{"compound": "ordered Na₀.₇₅Li₀.₂₅BC", "space_group": "No. 187", "method": "HSE03", "computed VBM–CBM gap [eV]": 0.4}
{"compound": "Zr₅Ru₄Co", "space_group": "No. 123", "system": "at 12 GPa", "method": "DFT (LDA)", "computed VBM–CBM gap [eV]": 0.0}
{"compound": "AlAsS₂", "space_group": "No. 13", "system": "at 1.5 GPa", "method": "DFT-HSE06", "computed VBM–CBM gap [eV]": 0.0}
{"compound": "SnSe₂", "space_group": "No. 166", "system": "+3% uniaxial strain along [11-20]", "method": "HSE03", "computed VBM–CBM gap [eV]": 0.8, "measured": "unstrained SnSe2 (P-3m1): band gap = 1.02 eV"}
{"compound": "ScAl₆BN₈", "space_group": "No. 156", "method": "DFT-HSE06", "computed VBM–CBM gap [eV]": 3.9}
{"compound": "SrAl2O4", "space_group": "P21", "system": "-0.5% biaxial strain in the (010) plane", "method": "revM11", "computed VBM–CBM gap [eV]": 11.5, "measured": "unstrained SrAl2O4 (P21): band gap = 6.5 eV"}
{"compound": "CsRbOsO₄", "space_group": "No. 82", "system": "I-4 order with 78% unlike pairs", "method": "TM", "computed VBM–CBM gap [eV]": 1.4}
{"compound": "Ba₃FeTa₂O₉", "space_group": "No. 164", "system": "+3% biaxial strain in the (0001) plane", "method": "DFT-r2SCAN", "remark": "doubtful: the cells may be in different spin or electronic states, so their differences needn't come from the stated change", "computed VBM–CBM gap [eV]": 0.3}